* Nb2WCN2 (P-6m2): DFT (PBEsol) resistivity ρ at 300 K 36 uOhm cm
* IrCuAl (#216): PET-OMAD-S (machine-learned potential) volume 15 Å³/atom
* chalcopyrite copper indium ditelluride: DFT (PBEsol) G<sub>VRH</sub> 20.82 GPa, polycrystalline Young's modulus (Hill) 54.96 GPa, C<sub>11</sub> 68.38 GPa, C<sub>12</sub> 42.68 GPa, C<sub>13</sub> 41.99 GPa, C<sub>33</sub> 67.55 GPa [experimental value: Young's modulus = 64 GPa (chalcopyrite, ultrasound)]
* TiCuAl<sub>2</sub> (#187): DFT (r2SCAN) C<sub>13</sub> 74.21 GPa, C<sub>33</sub> 260.4 GPa, C<sub>44</sub> 95.83 GPa, isotropically averaged Drude plasma energy 4.260 eV, basal-plane Drude plasma energy ħω_p 5.064 eV, Drude plasma frequency for light polarized along c 1.780 eV
* VTaCP (P-6m2): RPBE electronic density of states near the Fermi level (within about 0.2 eV) 0.624 states/eV per atom, mean Fermi speed 3.592 10⁵ m/s
* rhombohedral tetraaluminium tricarbide, +1.5% uniaxial deformation along [0001]: DFT (PBEsol) (remark: without LO-TO splitting) highest phonon wavenumber at q = 0 (without LO–TO splitting) 826 cm^-1 [experimental value: unstrained Al4C3 (R-3m): highest zone-centre phonon = 864.4 cm⁻¹ (powder, Raman)]
* Ca<sub>3</sub>PbSe<sub>4</sub> (#221): PET-OMAD-S (machine-learned potential) G<sub>VRH</sub> 29.11 GPa, polycrystalline Young's modulus (Hill) 73.57 GPa, frequency of the highest optical mode at Γ in the computed cell 172.2 cm^-1, excess enthalpy over a mechanical mixture of Fm-3m CaSe and Fm-3m PbSe 10.92 meV per atom, Poisson's ratio (Voigt–Reuss–Hill average) 0.264, aggregate compressional wave velocity V<sub>P</sub> 4.220 km/s
* CsCl-type LuAu: DFT (PBE) volume 22 Å³/atom [experimental value: volume = 21.35 Å³/atom (diffraction)]
* CaCN<sub>2</sub> (calcium carbodiimide) (#166), under biaxial strain of +1.5% in the (0001) plane, other dimensions fixed: WC (remark: without LO-TO splitting) highest phonon wavenumber at q = 0 (without LO–TO splitting) 2041 cm^-1 [experimental value: unstrained CaCN2 (R-3m): highest zone-centre phonon = 2031 cm⁻¹ (powder, IR absorption)]
* cubic strontium dichloride, -1.5% uniaxial deformation along [111]: DFT (r2SCAN) volume 28 Å³/atom [experimental value: unstrained SrCl2 (Fm-3m): volume = 28.23 Å³/atom (diffraction)]
* Sc<sub>2</sub>GaN<sub>3</sub> (#139): PET-MAD-S 1.6 (machine-learned potential) volume 11 Å³/atom
* ScMg (Pm-3m), on the lattice of ScAg: DFT (PBEsol) B<sub>0</sub> 86 GPa
* GaSbBP<sub>3</sub> (#156): LAK (remark: doubtful: it includes the strain energy of another functional's geometry) ΔH<sub>f</sub> 0.1 eV atom⁻¹
* ZrSiC<sub>2</sub> (#160): PET-MAD-S 1.6+D3(BJ) (machine-learned potential) volume 13 Å³/atom
* Sc<sub>3</sub>InB (#221), constrained to the Sc<sub>3</sub>InN lattice: DFT (r2SCAN) (remark: without LO-TO splitting) highest phonon wavenumber at q = 0 (without LO–TO splitting) 532 cm^-1
* In<sub>2</sub>AlN<sub>3</sub> (#119): PET-OMat-S (machine-learned potential) directionally averaged lattice thermal conductivity κ<sub>L</sub> at room temperature 65.56 W m-1 K-1, phonon thermal conductivity κ<sub>ph</sub> in the plane normal to c at room temperature 75.24 W m-1 K-1, direction-averaged lattice contribution to the thermal conductivity at room temperature with every element isotopically pure 66.09 W m-1 K-1
* Ti3NbN4 (Pm-3m): DFT (PBEsol) Poisson's ratio (Voigt–Reuss–Hill average) 0.229, aggregate compressional wave velocity V<sub>P</sub> 9.622 km/s, transverse sound velocity v<sub>t</sub> of the polycrystalline aggregate 5.702 km/s, θ<sub>D</sub>^el 883.5 K
* Si3NbN4 (Pm-3m): PET-OMat-S (machine-learned potential) softest optical mode frequency at q = 0 (negative if unstable) -372.9 cm^-1
* rock-salt calcium monoselenide, P = 1 GPa: DFT (PBEsol) B<sub>0</sub> 56 GPa [experimental value: CaSe (rock-salt, Fm-3m) at ambient pressure: bulk modulus = 49 GPa]
* D022 vanadium trialuminide: LAK theoretical E<sub>gap</sub> 0.0 eV
* B2 IrAl (Pm-3m), -0.5% biaxial strain in the (001) plane: DFT (r2SCAN) (remark: without LO-TO splitting) highest phonon wavenumber at q = 0 (without LO–TO splitting) 299 cm^-1
* zinc-blende aluminium nitride: DFT (PBE) (remark: doubtful) direction-averaged hole mass m<sub>h</sub> (harmonic mean) 0.667 m₀
* zinc-blende indium monophosphide (#216), -1.5% uniaxial deformation along [001]: PBE0@PBE theoretical direct gap E<sub>g</sub>,dir 1.943 eV [experimental value: unstrained InP (F-43m): band gap = 1.35 eV (300 K)]
* B1 rubidium iodide: PET-OMAD-S (machine-learned potential) Poisson's ratio (Voigt–Reuss–Hill average) 0.304, aggregate compressional wave velocity V<sub>P</sub> 2.202 km/s, transverse sound velocity v<sub>t</sub> of the polycrystalline aggregate 1.169 km/s, θ<sub>D</sub>^el 106.6 K [experimental value: Poisson's ratio = 0.303 (rock salt, 298 K, Hill average of measured single-crystal constants, ultrasonic pulse), longitudinal speed of sound = 2.25 km/s (at 298 K), transverse speed of sound = 1.179 km/s (NaCl structure, polycrystal, derived from elastic constants and density, VRH average), Debye temperature = 102 K (from elastic constants)]